crystal  space group  functional  cell volume per atom [Å3/atom]  observed
ordered Au2Ga0.5Al0.5  P21/c  DFT (r2SCAN)  17.6  -
Au5AgMg4  P4/mmm  DFT (r2SCAN)  17.5  -
Tc3K2Se6  C2/c  DFT (r2SCAN)  24.6  -
U2Co21B6  Fm-3m  DFT (r2SCAN)  10.1  volume 10.19 Å³/atom (diffraction)